crystal, space group, method, result, experiment
Ag2SeO3, P21/c, "the learned potential PET-MAD, at its own relaxed structure and not DFT's", volume V after geometry optimisation with a machine-learned force field 14.62 Å^3/atom; MLIP formation energy (MLIP-relaxed structures) -0.550 eV/atom; MLIP energy above competing phases (MLIP-relaxed structures) 6 meV/atom, "volume 14.53 Å³/atom (diffraction), formation enthalpy -365 kJ/mol"
BaCo4Pt2, C2/m, r2SCAN, enthalpy of formation -0.27 eV/atom, -
BeZnMgO3, C2/c, r2SCAN, enthalpy of formation -2.43 eV/atom, -
BaCa2(AsO4)2, R-3, HSE06, calculated band gap 5.99 eV, -